Calculated properties

Compound & Space group & Case & Theory & Remark & Result & expt. \\
\hline
SrAg$_5$ & No. 216 & - & PBEsol & - & lowest q = 0 optical phonon frequency ν$_{opt}$ (minus sign if imaginary) 52.22 1/cm & - \\
ordered InTe$_{0.5}$Se$_{0.5}$ & No. 99 & - & HSE06 & - & calculated bandgap 0.00 eV & - \\
Cs$_2$BaCd$_2$O$_4$ & No. 12 & - & MACE-MPA-0+D3(BJ) (machine-learned potential) & without LO-TO splitting & highest phonon wavenumber at q = 0 (without LO–TO splitting) 444 1/cm & - \\
Li2O & Pnma & +1% uniaxial strain along [010], other dimensions held & r2SCAN+D4 & - & ε(0) 13.2 & unstrained Li2O (Fm-3m): static permittivity = 8.8 (polycrystal, 298 K) \\
Ru$_3$Mo$_3$N$_4$ & No. 99 & - & HSE06 & - & calculated bandgap 0.00 eV & - \\
Bi$_2$AlO$_4$F & No. 12 & - & r²SCAN & doubtful: two programs disagree under PBEsol & unit cell dimension c 8.784 Å & - \\
CaSnO3 & Cmcm & - & rigid-ion Morse (force field) & - & volume per atom 12.2 A^3/atom & CaSnO3 (Pm-3m): volume = 10.97 Å³/atom (diffraction) \\
PdCuSc$_2$ & No. 225 & - & LDA & - & volume per atom 16.4 A^3/atom & - \\
In3B2NAs4 & R3m & - & HISS & - & calculated bandgap 0.00 eV & - \\
Mg$_2$CrSO$_8$ & No. 38 & - & AM05 & - & ΔE$_f$ -2.04 eV/atom & - \\
FeCoPd$_2$P$_2$ & No. 115 & - & r2SCAN-L & - & D(E) averaged from about 0.4 eV below to about 0.4 eV above E$_F$ 0.603 states/eV per atom & - \\
GaAl$_2$PBi$_2$ & No. 156 & with the lattice vectors of GaAl$_2$PSb$_2$ & LDA & - & D(E) averaged from about 0.2 eV below to about 0.2 eV above E$_F$ 0.079 states/eV per atom & - \\
Bi$_4$S$_3$ & No. 166 & with the lattice vectors of Bi$_4$Se$_3$ & r2SCAN+D3(BJ) & - & mean nearest-neighbour (NN) spacing 2.882 Å; d$_{avg}$ (S site to first-shell neighbours) 2.908 Å & - \\
KLaSe$_2$ & No. 164 & - & r²SCAN & - & ΔE$_f$ -2.06 eV/atom & - \\
ZnAl2GeN4 & Pm & on the lattice of ZnAl2SnN4 & HSE06 & - & lowest q = 0 optical phonon frequency ν$_{opt}$ (minus sign if imaginary) 149.5 1/cm & - \\
KMg4Sb3 & R-3m & +3% biaxial strain in the (0001) plane & HSE06 & - & a-axis length 4.869 Å; unit cell dimension c 37.27 Å; ρ 3.265 g/cm3; mean nearest-neighbour (NN) spacing 2.924 Å; shortest bond length from Mg to its first coordination sphere 2.733 Å; distance from Mg to its farthest first-shell neighbor 3.033 Å & - \\